Computed values

With r2SCAN, we obtain for In$_{5}$Ag$_{4}$Au$_{3}$ [Cm, no. 8] (-1.5% equibiaxial strain in (010)) an a-axis lattice constant of 9.426 Å, a unit cell dimension b of 5.781 Å, a lattice constant c of 9.380 Å, a crystallographic density D$_{x}$ of 11.05 g cm⁻³, an avg. NN distance r$_{NN}$ of 2.791 Å and a minimum first-shell coordination distance d$_{min}$ of Au of 2.708 Å.
Calculations on W$_{5}$Nb [Cmmm, no. 65] (P = 12 GPa) with PBEsol yield a density of states N(E) averaged over approximately E$_{F}$ ± 0.2 eV of 0.407 states/eV per atom.
Calculations on Ga$_{2}$In$_{3}$P$_{3}$As$_{2}$ [Imm2, no. 44] with PBE yield a heat of formation of -0.27 eV/atom.
Calculations on Ga$_{2}$SbBr [Cm, no. 8] with PBE+D3(BJ) yield a bulk modulus B of 16 GPa.
With PBE, we obtain for Ti2V3Ga3 [P63/mcm] a maximum site-projected spin moment of 0.290 Bohr magnetons.
Calculations on BST50 [Imm2, no. 44] with PBEsol yield an a-axis lattice constant of 5.595 Å, a unit cell dimension b of 7.864 Å, a lattice constant c of 5.609 Å, a crystallographic density D$_{x}$ of 5.607 g cm⁻³ and an avg. NN distance r$_{NN}$ of 2.068 Å.
Calculations on W$_{2}$Ti$_{4}$CN [P-3m1, no. 164] with PBE yield a density of states N(E) averaged over approximately E$_{F}$ ± 0.2 eV of 0.887 states/eV per atom.
Calculations on manganese [Fm-3m, no. 225] (P = 4 GPa) with AM05 (remark: doubtful) yield a density of states N(E) averaged over approximately E$_{F}$ ± 0.2 eV of 1.414 states/eV per atom and a mean magnitude of the group velocity on the Fermi surface of 4.196 10⁵ m/s.
Calculations on InGa5Al2S8 [P3m1] with r2SCAN+D3(BJ) (remark: doubtful: it includes the strain energy of another functional's geometry) yield a heat of formation of -0.86 eV/atom.
Calculations on Nb$_{7}$ZrN$_{8}$ [Cmmm, no. 65] with WC yield a heat of formation of -1.47 eV/atom.
With LDA, we obtain for zirconium titanate [Pmn2$_{1}$, no. 31] (+2% equibiaxial strain in (001)) a conduction-band effective mass of 0.91 m_0.
With rev-vdW-DF2, we obtain for SnWS2Se2 [P2/m] a density of states N(E) averaged over approximately E$_{F}$ ± 0.2 eV of 0.399 states/eV per atom.
With PET-OMat-S (machine-learned potential), we obtain for AlGa$_{3}$P$_{4}$ [R3m, no. 160] (shear strain of +6.75% between the [1-100] and [11-20] directions) an E$_{strained}$ − E$_{unstrained}$ of 15.42 meV per atom and a stress in shear of 3.538 GPa.
Calculations on In6PAs4Sb [Pm] (+2% biaxial strain in the (001) plane) with PBE yield a calculated VBM–CBM gap of 0.00 eV.
With r2SCAN0, we obtain for PbMgSe$_{2}$ [R3m, no. 160] a calculated direct band gap of 3.047 eV.
Calculations on RbAlO2 [Fd-3m] (+1.6% biaxial strain in the (111) plane) with r2SCAN yield a calculated direct band gap of 3.870 eV.
As measured, MnS (α, Fm-3m) at ambient pressure has an ordered moment of 5 μB (for Mn, low temperature, neutron diffraction). Calculations on α-MnS [Fm-3m] (at 6 GPa) with LDA (remark: not the ground state) yield a density of states N(E) averaged over approximately E$_{F}$ ± 0.2 eV of 0.746 states/eV per atom, a mean magnitude of the group velocity on the Fermi surface of 5.368 10⁵ m/s, a spin polarisation of the electronic states near the Fermi level of -27.43 % and a maximum site-projected spin moment of 3.580 Bohr magnetons.
Calculations on InBAs2 [P-4m2] (+3% biaxial strain in the (001) plane) with PBE yield a frequency of the lowest Γ-point optical mode (negative values denote imaginary frequencies) of 79.25 cm-1.
When Co6MgGe6 (P6/mmm) is measured, a = 5.071, c = 7.745 Å (diffraction). Calculations on Co$_{6}$MgGe$_{6}$ [P6/mmm, no. 191] with PBE yield an a-axis lattice constant of 5.066 Å and a lattice constant c of 7.716 Å.
With SevenNet-0 (machine-learned potential), we obtain for AuCo$_{2}$ [I4/mmm, no. 139] (remark: without LO-TO splitting) a maximum zone-center phonon frequency (no LO-TO splitting) of 249 cm-1.
In experiments on SrCl2 (Fm-3m), the bulk modulus is 37.04 GPa (fluorite, single crystal, 300 K, isothermal, resonance). Calculations on cubic strontium chloride with PW91 yield a bulk modulus B of 36 GPa.
Calculations on PbGeP2 [R3m] with optB86b-vdW (remark: doubtful: the gap is so narrow that the bands may be crossed or inverted) yield a calculated direct band gap of 0.230 eV.
With PBE, we obtain for Pt2Ni2GeSi3 [Pm] (-0.75% uniaxial strain along [100]) a volume of 14.1 Å³ per atom.
Calculations on HfZrGe$_{2}$ [Immm, no. 71] with PET-OMat-S (machine-learned potential) (remark: without LO-TO splitting) yield a maximum zone-center phonon frequency (no LO-TO splitting) of 240 cm-1.